Computed values

Fe₂CoSi (space group #119) | SOGGA11 | net magnetic moment 1.23 μB/atom; vs measured: Fe2CoSi (F-43m): saturation moment per atom 1.3 μB (polycrystal, 1.8 K, SQUID magnetometry)
RhSn₂ (space group #225) | M06-SX | theoretical band gap 0.00 eV; vs measured: RhSn2 (C16, I4/mcm): band gap 0 eV (a metal, no gap)
BeZnS₂ (space group #156), -3% uniaxial strain along [1-100] | r2SCAN | theoretical smallest direct gap 3.675 eV
CsZn4BiAs2 (space group P4/mmm), -1% uniaxial strain along [001] | HSE06 (remark: without LO-TO splitting) | highest zone-center phonon frequency 216 cm-1
Cd₂AlAsN₄ (space group #31) | PBEsol | bulk modulus 154 GPa
BaCaCuIn (space group #160) | SOGGA11 (remark: doubtful: it relaxed to a cell whose proportions differ from the given one's by over 8%) | formation energy -0.30 eV/atom
Sc₂InYN₄ (space group #160) | vdW-DF-cx | formation energy -1.50 eV/atom
MoCu (space group #51) | r²SCAN+rVV10 | density of states within about 0.2 eV of the Fermi level 0.683 states/eV per atom | mean Fermi velocity 3.961 10⁵ m/s
ordered Mg₀.₂₅Hg₀.₇₅S (space group #156) | vdW-DF-cx (remark: without LO-TO splitting) | highest zone-center phonon frequency 348 cm-1
Cs₃RbPd₂Se₄ (space group #5) | r2SCAN | formation energy -1.06 eV/atom
CaPdAuZn (space group #160) | HSE06 | volume 20.9 Å³/atom
B₃AlN₃As (space group #8) | HSE06 | volume 8.7 Å³/atom
SrInS₂Cl (space group #12), on the lattice of SrBiS2Cl | evGW0@r²SCAN | theoretical smallest direct gap 2.947 eV
SrPdZn₃ (space group #107) | AM05 | density of states within about 0.2 eV of the Fermi level 0.445 states/eV per atom
KHg₂BSe₂S₂ (space group #31) | SevenNet-l3i5 (machine-learned potential) (remark: without LO-TO splitting) | highest zone-center phonon frequency 592 cm-1
ordered In₀.₄Ga₀.₆Sb (space group #160) | PET-MAD-S 1.6 (machine-learned potential) | shear modulus (Hill average) 24.36 GPa | Young's modulus (Hill average) 61.80 GPa | elastic constant C11 79.76 GPa | elastic constant C12 27.22 GPa | elastic constant C13 23.94 GPa | elastic constant C33 90.74 GPa
CdZn₂SSe₂ (space group #8) | r2SCAN | formation energy -0.84 eV/atom
CaAg₂Au₃ (space group #160) | PBEsol | longitudinal speed of sound in a polycrystal 3.577 km/s | transverse speed of sound in a polycrystal 1.705 km/s | elastic Debye temperature 213.1 K
Mo₃Au₂ (space group #139), on the lattice of Ta3Au2 | r²SCAN+SOC | density of states within about 0.2 eV of the Fermi level 0.669 states/eV per atom
Hf₃C₂P (space group #164) | PBEsol | formation energy -1.11 eV/atom
LaMnBiO₆ (space group #149) | PBEsol (remark: not the ground state) | elastic constant C44 55.24 GPa | largest spin moment on one atom 2.452 μB | Poisson's ratio (Hill average) 0.336 | longitudinal speed of sound in a polycrystal 5.490 km/s | transverse speed of sound in a polycrystal 2.731 km/s | elastic Debye temperature 381.2 K
LiBaZnF₆ (space group #149) | HSE06 | formation energy -2.71 eV/atom
CdRhNiIn (space group #216) | r2SCAN | lattice constant a 6.308 Å | density 10.29 g/cm³ | mean distance to the nearest neighbour 2.731 Å
Fr2Cs6Te3Se (space group Fmm2) | r2SCAN | lowest optical phonon at the zone centre (negative if imaginary) 29.97 cm⁻¹ | mean electronic relative permittivity 3.367 | long-wavelength refractive index (mean over directions) 1.835
MgAg₂SiSe₄ (space group #82), on the lattice of MgAg2SiS4 | r2SCAN | lowest optical phonon at the zone centre (negative if imaginary) -46.30 cm⁻¹ | mean electronic relative permittivity 6.414 | long-wavelength refractive index (mean over directions) 2.533 | birefringence (extraordinary less ordinary index) -0.092
K2GeH6 (space group P-3m1) | DD-RSH-CAM | theoretical smallest direct gap 3.264 eV
trigonal BaSi2 (space group P-3m1) | PBEsol+D3 | volume 24.1 Å³/atom; vs measured: volume 25.20 Å³/atom (diffraction)
KAuSe₂ (space group #127) | HISS | lowest optical phonon at the zone centre (negative if imaginary) 15.54 cm⁻¹
LaPt₂CuSi₂ (space group #164) | r2SCAN | resistivity times mean free path, ρλ (along c) 20.55 10⁻¹⁶ Ω m²
Sc5InN6 (space group Pmmm) | PBEsol | volume 11.4 Å³/atom
NaYSSe (space group #160) | LDA | formation energy -1.96 eV/atom
Cs2K2Mg4SbAs3 (space group I4mm) | PBEsol | theoretical band gap 0.99 eV